{"compound": "strontianite (SrCO3)", "space_group": "Pnma", "measured": "formation enthalpy = -1220.1 kJ/mol (298 K)", "method": "optB86b-vdW", "formation enthalpy [eV/atom]": -2.44}
{"compound": "wurtzite ZnS", "space_group": "P63mc", "measured": "band gap = 3.91 eV (2H, 2 K, gap at Gamma)", "method": "optB88-vdW", "computed smallest direct band-gap energy E_g,dir [eV]": 2.02}
{"compound": "PbVO2(SeO3)F", "space_group": "Pbca", "measured": "volume = 14.46 Å³/atom (293 K, diffraction)", "method": "vdW-DF-cx", "atomic volume [Å^3/atom]": 14.3}
{"compound": "Mn3Ta2O8", "space_group": "I4_1/a", "method": "BEEF-vdW", "formation enthalpy [eV/atom]": -2.27}